Simulation summary

PBE+D3(BJ) gives Ga4TeSe3 (P3m1) (-2% biaxial strain in the (0001) plane) a lattice constant a of 3.776 Å, a lattice constant c of 16.28 Å, a density of 5.314 g/cm³, a mean distance to the nearest neighbour of 2.473 Å, a shortest distance from Se to its first shell of neighbours of 2.475 Å and a longest distance from Se to its first shell of neighbours of 2.478 Å.
PBEsol predicts that L12 PtNi3 (Pm-3m) has a lattice constant a of 3.599 Å, a density of 13.22 g/cm³ and a mean distance to the nearest neighbour of 2.545 Å. In experiments on it, a = 3.646 Å (295 K).
PBEsol gives monoclinic H2CdO2 (uniaxial strain ε = -2% along [100]) a lattice constant a of 6.445 Å, a lattice constant b of 10.10 Å, a lattice constant c of 3.429 Å, a density of 4.978 g/cm³, a mean distance to the nearest neighbour of 1.249 Å and a longest distance from O to its first shell of neighbours of 1.014 Å. Experiment gives H2CdO2 (Cm) b = 10.223 Å (X-ray diffraction, on the paper's own axes). Experiment gives unstrained H2CdO2 (γ, monoclinic Im, Cm) a density of 4.908 g/cm³ (powder, X-ray density).
PBEsol gives ordered MnSe0.5Te0.5 (No. 8) a lattice constant a of 7.148 Å, a lattice constant b of 4.219 Å, a lattice constant c of 7.060 Å, a density of 5.164 g/cm³, a mean distance to the nearest neighbour of 2.501 Å and a β of the conventional cell of 107.1 °.
PBE+D3(BJ) gives Bi4Te3SSe2 (No. 6) (uniaxial strain ε = -2% along [001]) a lattice constant a of 7.382 Å, a lattice constant b of 4.280 Å, a lattice constant c of 9.853 Å, a density of 7.751 g/cm³, a mean distance to the nearest neighbour of 2.915 Å and a shortest distance from Bi to its first shell of neighbours of 2.736 Å.
PBEsol gives ordered Ga0.5Al0.5As (No. 8) a lattice constant a of 26.36 Å, a lattice constant b of 4.027 Å, a lattice constant c of 6.959 Å, a density of 4.450 g/cm³, a mean distance to the nearest neighbour of 2.460 Å and a β of the conventional cell of 94.95 °.
PBE gives SrFe4Pb2 (No. 140) a lattice constant a of 8.402 Å and a lattice constant c of 7.965 Å.
r2SCAN predicts that TiW2NbSi4 (Pmm2) has a lattice constant a of 3.119 Å, a lattice constant b of 7.945 Å, a lattice constant c of 4.819 Å, a density of 8.632 g/cm³ and a mean distance to the nearest neighbour of 2.593 Å.
r2SCAN predicts that gaspéite (nickel carbonate) (ferromagnetically ordered) has a lattice constant a of 4.598 Å, a lattice constant c of 14.61 Å, a density of 4.421 g/cm³ and a mean distance to the nearest neighbour of 1.444 Å. Experiment gives NiCO3 (R-3c) a density of 4.39 g/cm³ (298 K). Experiment gives NiCO3 (calcite structure, R-3c) a = 4.602, c = 14.729 Å (powder, 300 K, energy-dispersive XRD).
r2SCAN predicts that HfTi2V2N5 (No. 166) has a lattice constant a of 3.028 Å, a lattice constant c of 36.31 Å, a density of 7.707 g/cm³, a mean distance to the nearest neighbour of 2.112 Å, a shortest distance from Hf to its first shell of neighbours of 2.177 Å and a longest distance from Hf to its first shell of neighbours of 2.177 Å.
PBEsol gives Sr2ZrSnO6 (No. 225) a lattice constant a of 8.193 Å, a density of 5.811 g/cm³ and a mean distance to the nearest neighbour of 2.212 Å.
PBEsol gives ordered Cd0.25Zn0.75S (No. 38) a lattice constant a of 3.878 Å, a lattice constant b of 9.302 Å, a lattice constant c of 9.608 Å, a density of 4.186 g/cm³ and a mean distance to the nearest neighbour of 2.335 Å.
r²SCAN+D3(BJ) predicts that Ta2W2Se7Te (No. 1) (uniaxial strain ε = +2.4% along [001]) has a lattice constant a of 3.388 Å, a lattice constant b of 6.021 Å, a lattice constant c of 13.51 Å, a density of 8.784 g/cm³, a mean distance to the nearest neighbour of 2.574 Å and a shortest distance from Se to its first shell of neighbours of 2.545 Å.
PBEsol gives NaMo6Se8 (No. 148) ((0001) biaxial strain, ε = +2.4%) a lattice constant a of 9.702 Å, a lattice constant c of 11.60 Å, a density of 6.485 g/cm³, a mean distance to the nearest neighbour of 2.537 Å, a shortest distance from Mo to its first shell of neighbours of 2.508 Å and a longest distance from Mo to its first shell of neighbours of 2.722 Å. As measured, unstrained NaMo6Se8 (R-3) has a = 9.572, c = 11.716 Å (300 K, diffraction).
PBE gives HfNbO4 (P-4m2) a lattice constant a of 3.578 Å, a lattice constant c of 5.147 Å, a density of 8.451 g/cm³, a mean distance to the nearest neighbour of 2.051 Å, a shortest distance from Hf to its first shell of neighbours of 2.061 Å and a longest distance from Hf to its first shell of neighbours of 2.061 Å.
PBEsol gives ordered Ge0.125Si0.875 (No. 38) a lattice constant a of 3.862 Å, a lattice constant b of 7.723 Å, a lattice constant c of 10.92 Å, a density of 2.745 g/cm³ and a mean distance to the nearest neighbour of 2.357 Å.